Calculated properties

formula & space group & system & functional & remark & result & measured \\
\hline
NiRuSi2 & P21 & - & MACE-MPA-0 (machine-learned potential) & - & V/N 12.2 Å3/atom & - \\
LiCaCu4 & Cmmm & - & AM05 & - & near-Fermi-level density of states (DOS, window half-width ≈ 0.2 eV) 0.393 states/eV per atom & - \\
TiTa & Cmmm & -0.8% uniaxial strain along [100] & EAM (force field) & without LO-TO splitting & highest optical phonon frequency at Γ 244 cm⁻¹ & - \\
Mg5Zn2O7 & C2/m & - & SevenNet-l3i5 (machine-learned potential) & - & V/N 9.8 Å3/atom & - \\
GeSiN2O & Cm & +1% uniaxial strain along [010] & PBE & - & maximum first-shell bond length around oxygen 1.779 Å; avg. transverse strain ε_T -0.234 % & - \\
Al2O5Sn & Cmcm & (001) plane strained biaxially by +1.6%, remaining dimensions unchanged & MACE-MPA-0 (machine-learned potential) & - & strain energy per atom 7.024 meV per atom; mean biaxial stress (tension positive) 5.986 GPa & - \\
MgBe2P2 & P-3m1 & - & PBEsol & - & V/N 14.1 Å3/atom & - \\
Ca2AuN & Fm-3m & at 5 GPa & PBE & - & V/N 18.3 Å3/atom & Ca2AuN (Cmcm) at ambient pressure: volume 19.89 Å³/atom (diffraction) \\
8H-SiC & P63mc & - & PET-OMAD-S (machine-learned potential) & - & V/N 10.3 Å3/atom & volume 10.34 Å³/atom (8-layer polytype, diffraction) \\
Co7Ge6Zr4 & Im-3m & (111) plane strained biaxially by +3.6%, remaining dimensions unchanged & r2SCAN & - & calculated bandgap energy 0.00 eV & - \\
ordered Ge0.2Si0.8C & Cm & - & r2SCAN & - & near-Fermi-level density of states (DOS, window half-width ≈ 0.2 eV) 0.091 states/eV per atom & - \\
Co3Ge2Pd2Si3 & Cmmm & lattice parameters set to Ru3Pd2Ge2Si3 values & AM05 & - & spin polarization ratio near the Fermi energy -33.43 %; maximum spin magnetic moment on a single atom 0.551 μB & - \\